First-principles data

## BaPbSn<sub>2</sub>O<sub>6</sub> (P4/mmm), uniaxially strained by +1.6% along [110]
HSE06@PBE results
calculated band gap: 2.74 eV

## GeSi2O6 (C222), -1.5% biaxial strain in the (001) plane, other dimensions held
HSE06@PBE results
calculated band gap: 6.55 eV

## double perovskite LiBa<sub>2</sub>ReO<sub>6</sub> (Fm-3m)
HSE06@PBE results
calculated band gap: 3.56 eV

## cubic aluminum nitride (F-43m)
DFT-PBE results
calculated band gap: 3.31 eV
observed: band gap 5.34 eV (zincblende)

## Ti<sub>7</sub>NiSi<sub>8</sub> (Cm), at 16 GPa
DFT (LDA) results
calculated band gap: 0.00 eV

## ScInN2 (R-3m), +3% biaxial strain in the (11-20) plane
HSE06+SOC results
calculated band gap: 2.72 eV

## SbBP<sub>2</sub> (R3m), at 4.5 GPa
PBE+D3(BJ) results
calculated band gap: 0.00 eV

## ordered PbS<sub>0.5</sub>Se<sub>0.5</sub>, nanosheet, uniaxial strain ε<sub>xx</sub> = +4%, x ∥ shortest lattice vector
HSEsol results
calculated band gap: 1.34 eV

## stannite-type copper cadmium tin selenide, uniaxially strained by +3% along [110]
DFT-HSE06 results
calculated band gap: 0.54 eV
observed: unstrained Cu2CdSnSe4 (stannite, I-42m): band gap 0.94 eV (direct)

## CdZnSn<sub>2</sub>Sb<sub>4</sub> (Ama2)
DFT-PBE results
calculated band gap: 0.00 eV

## rocksalt calcium telluride, at 0.5 GPa
DFT (LDA) results
calculated band gap: 1.45 eV
observed: CaTe (Fm-3m) at ambient pressure: optical gap 4.1 eV

## Ta2Ru3Al3 (Pmmm)
DFT-PBE results
calculated band gap: 0.00 eV

## GaAlO<sub>3</sub> (R-3c), at the lattice parameters of InAlO<sub>3</sub>
HSE06@PBE results
calculated band gap: 3.67 eV
observed: GaAlO3 (alloy, R-3c): band gap 6.45 eV (film, XPS energy-loss onset)

## ordered Au<sub>2</sub>Sb<sub>0.75</sub>As<sub>0.25</sub> (P4mm)
DFT-PBEsol results
calculated band gap: 0.00 eV

## In<sub>2</sub>AlAs<sub>3</sub> (P3m1)
HSE03 results
calculated band gap: 0.90 eV

## SrNbO3 (Cmcm), at 5 GPa
DFT-r2SCAN results
calculated band gap: 0.00 eV

## Y<sub>2</sub>Ga<sub>2</sub>AlInN<sub>6</sub> (P1)
HSE06@PBE results
calculated band gap: 3.54 eV

## zincblende cadmium selenide, at 8 GPa
DFT-r2SCAN results
calculated band gap: 1.28 eV
observed: CdSe (zincblende, F-43m) at ambient pressure: band gap 1.67 eV

## ordered Sn<sub>0.75</sub>Ge<sub>0.25</sub>O<sub>2</sub> (C2/m), +3% (001) biaxial strain
DFT-r2SCAN results
calculated band gap: 1.20 eV

## smithsonite (zinc carbonate) (R-3c)
GW (G0W0@PBE) results
calculated band gap: 6.16 eV

## CdSiO3 (C2/m), -1.5% biaxial strain in the (100) plane
HSE06@PBE results
calculated band gap: 3.81 eV
observed: unstrained CdSiO3 (P21/c): band gap 5.1 eV (powder, 10 K, synchrotron UV-VUV luminescence excitation edge)

## GaBP<sub>2</sub> (P-4m2), Pmm2 chemical order, 33% hetero-pairs
HSE06@PBE results
calculated band gap: 1.05 eV

## Mg<sub>2</sub>Cd<sub>2</sub>Te<sub>3</sub>Se (C2), -1.5% biaxial (001) strain at constant perpendicular cell length
PW91 results
calculated band gap: 1.65 eV

## TiWO<sub>5</sub> (Pmn2<sub>1</sub>), +1.2% (001) biaxial strain
DFT-r2SCAN results
calculated band gap: 1.42 eV